Simulation summary

Calculations on trigonal SrCuO6I (P312) (uniaxial strain ε = +1.5% along [1-100]) with SevenNet-0+D3(BJ) (machine-learned potential) yield a V/N of 13.9 A^3/atom.

Calculations on orthorhombic MoCo2B4 (Immm) with r²SCAN+rVV10 yield a V/N of 8.1 A^3/atom. In experiments on it, the volume is 8.34 Å³/atom (diffraction).

With DFT (r2SCAN), we obtain for Al2Se5 (I4/m) (+1% biaxial strain in the (001) plane) a wavenumber of the lowest-lying optical phonon at the Brillouin zone centre (negative if imaginary) of 89.07 cm⁻¹, an average ε_∞ of 8.006, a static refractive index n(0) averaged over directions of 2.829 and an optical anisotropy Δn (n_e − n_o) of -0.711.

With DFT-PBEsol, we obtain for rhombohedral Y2Rh3Zn (R-3m) an E_form of -0.72 eV per atom.